DFT results

C3H3IO2 [Cmce] was studied in r2SCAN+rVV10, where its cell volume per atom equals 13.0 Å3/atom. In experiments on it, the volume is 13.97 Å³/atom (213 K, diffraction). Within DFT (r2SCAN), Rb<sub>2</sub>CoF<sub>4</sub> [I4/mmm, tetragonal] (ε_[110] = -2%, uniaxial) is found to have a cell volume per atom of 16.4 Å3/atom. Within GFN1-xTB (tight binding), GaAl5P5As [P3m1] is found to have a cell volume per atom of 21.7 Å3/atom. Within DFT (r2SCAN), CsRbTeSe [P3m1, trigonal] is found to have a cell volume per atom of 46.6 Å3/atom.